DFT results

SevenNet-0 (machine-learned potential) run on RuIrNi2Al4 (R-3m) finished: elastic constant C44 = 35.08 GPa, isotropic Poisson ratio (VRH) = 0.406, isotropic aggregate VP = 5.585 km s⁻¹, polycrystalline transverse sound velocity = 2.218 km s⁻¹, Debye temperature (elastic) = 318.7 K
PBE run on fluorite-type CoSi2 (Fm-3m) finished: elastic constant C44 = 86.42 GPa [experimental value: C44 84 GPa (single crystal, 298 K, ultrasonic)]
PBE run on TiCoCu2Al2 intermetallic (Amm2) finished: density = 5.991 g/cc, nearest-neighbor distance averaged over all atoms = 2.489 angstrom, lattice parameter a = 4.145 angstrom, cell parameter along the b axis = 4.026 angstrom, unit-cell parameter c = 9.562 angstrom, average distance from the Cu site to its 12 nearest neighbors = 2.689 angstrom
r2SCAN run on Zn2SeTe (Pm), (001) biaxial strain, ε = -2.25% finished: hole effective mass (harmonic mean over directions) = 0.261 m_e, average in-plane stress (tensile positive) = -2.917 GPa
PBEsol run on La2CrN2O2 (P-6m2), at 3 gigapascals finished: density of states within about 0.2 eV of the Fermi energy = 0.182 states/eV per atom, degree of spin polarisation around EF = 44.93 %, largest local spin magnetic moment μ_spin = 1.947 μB
PBE+D3(BJ) run on Al2SeS (P-6m2), -2.25% biaxial (0001) strain at constant perpendicular cell length finished: frequency of the lowest Γ-point optical mode (negative values denote imaginary frequencies) = 25.91 1/cm, ⟨ε∞⟩ = 6.682, n_avg (long-wavelength limit, mean over directions) = 2.585, ne − no = -0.331
r2SCAN run on SrGe2O5 (P-1) finished: formation energy = -2.29 eV atom⁻¹
MACE-MPA-0 (machine-learned potential) run on zirconium titanium germanide ZrTiGe2 (Pmma), (001) biaxial strain, ε = -1% (remark: doubtful) finished: E_strain = 3.514 meV per atom, average in-plane stress (tensile positive) = -3.256 GPa
SevenNet-l3i5+D3(BJ) (machine-learned potential) run on Na2GeO2 (P2_12_12_1), constrained to the Na2SnO2 lattice finished: VRH shear modulus G = 20.80 GPa, modulus of elasticity (Hill average) = 49.13 GPa, isotropic Poisson ratio (VRH) = 0.181, isotropic aggregate VP = 4.156 km s⁻¹, polycrystalline transverse sound velocity = 2.593 km s⁻¹, Debye temperature (elastic) = 336.4 K
r2SCAN+rVV10 run on Cu2SeBr2 (Pmmm), at 1 gigapascals finished: calculated band gap = 0.00 eV
LDA run on titanium vanadium germanide TiVGe4 (F222), (001) biaxial strain, ε = -1.6% finished: density of states within about 0.2 eV of the Fermi energy = 0.375 states/eV per atom, average in-plane stress (tensile positive) = -4.384 GPa
HSE06@PBE run on BiSbS3 (Pmc21) finished: calculated band gap = 1.93 eV
PBEsol run on beta-Si3N4 (P6_3/m) finished: average electron effective mass = 0.50 m_e [experimental value: Si3N4 (amorphous): electron mass 0.5 m_e (film, approximate value)]
PET-MAD-S 1.6 (machine-learned potential) run on TiWN2 (P-6m2), P-6m2 order with 25% unlike pairs finished: average volume per atom = 9.8 A^3/atom
HSE06 run on In2AlSb2As (Imm2), constrained to the In2GaSb2As lattice finished: calculated band gap = 0.74 eV
PBEsol run on NbSe2F (Amm2), at 6 GPa finished: average volume per atom = 23.8 A^3/atom
PBE+D3(BJ) run on lithium copper bromide LiCuBr2 (P-4m2), +1.5% biaxial (001) strain at constant perpendicular cell length finished: E_strain = 1.399 meV per atom, average in-plane stress (tensile positive) = 0.728 GPa
LDA run on GeSb2Te4, sheet finished: calculated minimum direct band gap = 0.545 eV
MACE-MPA-0 (machine-learned potential) run on In3PSb2 (Fmmm) (remark: doubtful: the cell's symmetry or starting geometry may have kept it from a lower structure) finished: average volume per atom = 26.2 A^3/atom
r2SCAN+rVV10 run on Pt3Zn3In2 intermetallic (Pmm2) finished: calculated band gap = 0.00 eV
PBE+D3(BJ) run on molybdenum rhenium sulfide Mo3ReS8 (Imm2), (001) biaxial strain, ε = +1% finished: calculated band gap = 0.00 eV
PBEsol run on B2Al2P3As (Amm2) finished: K0 = 110 GPa
PBEsol run on copper aluminum tungsten oxide CuAlW2O8 (P2) finished: density = 7.840 g/cc, nearest-neighbor distance averaged over all atoms = 1.876 angstrom, lattice parameter a = 4.545 angstrom, cell parameter along the b axis = 5.572 angstrom, unit-cell parameter c = 4.903 angstrom, angle β between the conventional lattice vectors a and c = 90.43 degrees
PW91 run on hafnium zirconium titanium nitride HfZrTiN3 (P3m1) finished: density of states within about 0.2 eV of the Fermi energy = 0.353 states/eV per atom
LDA run on Mg5STe4 (R3m) finished: hole effective mass (harmonic mean over directions) = 0.488 m_e
PBE+D3(BJ) run on GaB5N4P2 (Amm2) finished: average volume per atom = 12.0 A^3/atom
MACE-MPA-0+D3(BJ) (machine-learned potential) run on lutetium aluminum oxide LuAlO3 (R32) finished: average volume per atom = 10.9 A^3/atom
r2SCAN run on double perovskite Sr2CuTeO6, +2.4% biaxial (001) strain at constant perpendicular cell length finished: largest local spin magnetic moment μ_spin = 0.674 μB, E_strain = 13.63 meV per atom, average in-plane stress (tensile positive) = 7.176 GPa [experimental value: unstrained Sr2CuTeO6 (tetragonal double perovskite, I4/m): ordered moment 0.69 μB (powder, for Cu, 1.5 K, neutron diffraction)]
Stillinger-Weber (force field) run on tungsten sulfide WS2, 2D sheet (remark: without LO-TO splitting) finished: maximum zone-center phonon frequency (no LO-TO splitting) = 486 1/cm
LDA run on HfSSe, 2D sheet, strained -0.5% along both in-plane axes finished: E_strain = 0.882 meV per atom, average in-plane stress σ2D (+ tensile, − compressive) = -0.498 N/m
PBEsol run on In4B4As3P5 (Pmm2) finished: average volume per atom = 18.4 A^3/atom
PBEsol run on molybdenum carbide MoC2 (P6_222) finished: density of states within about 0.2 eV of the Fermi energy = 0.341 states/eV per atom